Computed values

GaIn3Cd2O8 in R-3m, rhombohedral, neutral In self-interstitial (In_i), 28-atom supercell, referenced to the pure elements | DFT-PBEsol | defect formation energy: 2.93 eV
ordered Ta0.5Nb0.5N in P-6m2, hexagonal, (11-20) slab, t_film = 4.4 Å | DFT (LDA) | density of states within about 0.2 eV of the Fermi level: 0.749 states/eV per atom
ordered Sn0.5Si2.5N4 in R-3m, rhombohedral, neutral O at an interstitial site (O_i), 28-atom supercell | mBJ | theoretical widest gap near the Fermi level: 3.552 eV | theoretical gap between filled and empty levels: 3.552 eV
NbTaO5 in Pm, monoclinic, neutral Ta self-interstitial (Ta_i), 28-atom supercell | DFT-r2SCAN (remark: doubtful: the moment doesn't fit the electron count, so bands are partly filled on this k-mesh) | net spin moment of the cell: 1.14 μB | largest spin moment on one atom: 0.420 μB
2H-aluminum nitride, (10-10) slab, t_film = 16.2 Å | DFT-PBEsol | electron affinity: 2.93 eV; vs expt.: AlN (wurtzite, P63mc): electron affinity = 1.9 eV (298 K)
ZnO in P42/mnm | DFT-PBEsol | volume: 12.4 Å³/atom; vs expt.: ZnO (P63mc): volume = 11.90 Å³/atom (298 K, diffraction)
NiCoGe2 in Pmn2_1, orthorhombic | CHGNet 0.3.0 (machine-learned potential) | volume: 13.4 Å³/atom
Y4SeSTe4 in Imm2, neutral O interstitial, 30-atom cell, from the pure elements | DFT (LDA) | defect formation energy: -5.06 eV
BaAu2O4 in I41/a, neutral Ba vacancy, 28-atom cell | DFT (LDA) | mean outward shift of the defect site's first shell of neighbours: 0.061 Å | largest shift of a host atom: 0.144 Å
AlSc2YN4 in R3m, rhombohedral, neutral Y vacancy (V_Y), 32-atom supercell | DFT (LDA) | mean outward shift of the defect site's first shell of neighbours: 0.108 Å | largest shift of a host atom: 0.121 Å
ordered Ta0.5Nb0.5C in P4/mmm, tetragonal | r2SCAN+D3(BJ) | energy of formation: -0.73 eV/atom
ZrAl2Ru3 in P-3m1 | DFT-PBEsol | volume: 14.5 Å³/atom
Al8Cu3PtNiCo3 in Pmm2, orthorhombic | SCAN | density of states within about 0.4 eV of the Fermi level: 0.303 states/eV per atom | spin polarisation near the Fermi level: -1.25 % | largest spin moment on one atom: 0.841 μB
Cu3KS2 in C2/m, monoclinic | PET-MAD-S 1.6 (machine-learned potential) | energy of formation: -0.60 eV/atom
Ga4AsPSb2 in Pm | MACE-MPA-0+D3(BJ) (machine-learned potential) | shear modulus (Hill average): 34.06 GPa | Young's modulus (Hill average): 87.31 GPa | highest zone-centre vibration of the computed cell: 347.6 cm⁻¹ | energy of mixing from Ga2AsSb and Ga2PSb in the Pmc21 structure: 0.975 meV/atom | Poisson's ratio (Hill average): 0.282 | Vickers hardness (empirical estimate): 5.142 GPa
Zn3MgS2Te2 in P3m1, trigonal, (11-20) slab, t_film = 8.3 Å | DFT-PBE | mean distance to the nearest neighbour: 2.440 Å | distance between the film's outermost nuclei: 7.114 Å | shortest distance between two atoms: 2.261 Å
cubic perovskite potassium manganese fluoride in Pm-3m, cubic, substitutional Ni on the Mn site (Ni_Mn), substitution level 1/8 | DFT-PBEsol | net spin moment of the cell: 2.997 μB | largest spin moment on one atom: 4.466 μB
Ta8B3C in P422, tetragonal | TPSS | theoretical band gap: 0.00 eV
TiSnS3Se in P3m1, P substituting for Se, 1 in 4 | PBE+D3(BJ) | substitution energy: 1.75 eV
MoTaN in P4/nmm, tetragonal, (100) slab, t_film = 6.2 Å | DFT-PBE | density of states within about 0.2 eV of the Fermi level: 0.695 states/eV per atom
cubic mercury telluride in F-43m, cubic, (110) slab, t_film = 11.7 Å | SevenNet-0 (machine-learned potential) | surface energy: 0.08 J/m2
MoCrMg2O8 in Amm2, orthorhombic | DFT-PBEsol | hole mass (harmonic mean over directions): 2.471 m_e | energy of mixing from MgCrO4 and MgMoO4 in the Cmcm structure: 4.913 meV/atom
MoW2N3 in P-6m2, hexagonal, neutral Mo vacancy (V_Mo), referenced to the elemental phases, 24 atoms per supercell, biaxial ε_∥ = +2% in (0001) | r2SCAN+SOC (remark: doubtful: it includes the strain energy of another functional's geometry) | defect formation energy: -1.68 eV
CoPd3Ag5Sn3 in P3m1 | DFT-PBE | net moment: 0.16 μB/atom
ZrHfO3Te in Pmm2, orthorhombic, two-dimensional (2D) nanosheet, 2L | HSE06@PBE | theoretical band gap: 1.28 eV
YTaO4 in P21 | DFT-PBE | volume: 12.2 Å³/atom; vs expt.: YTaO4 (P2/c): volume = 12.21 Å³/atom (diffraction)
β-bismuth monoiodide in C2/m, monoclinic, substitutional S on the I site (S_I) (site 2 of 2), substitution level 1/12 | r2SCAN+D3(BJ) (remark: doubtful) | substitution energy: 0.94 eV
titanium monosilicide in Cmmm, orthorhombic, neutral Si-on-Ti antisite (Si_Ti), 32-atom supercell | DFT-PBE | density of states within about 0.4 eV of the Fermi level: 0.623 states/eV per atom
ZrTiN2 in R-3m | DFT (LDA) | density of states within about 0.4 eV of the Fermi level: 0.361 states/eV per atom
Ga2InSb3 in I-4m2, tetragonal, (100) slab, t_film = 4.4 Å | DFT-r2SCAN | ionization energy: 4.94 eV
Ta3CrTe3Se5, sheet | DFT (LDA) | net moment: 0.10 μB/atom
NiCoFe2B4 in Pm, monoclinic, substitutional Mn on the Fe site (Mn_Fe) (site 1 of 2), substitution level 1/8 | DFT-r2SCAN (remark: doubtful: it includes the strain energy of another functional's geometry) | substitution energy: -0.45 eV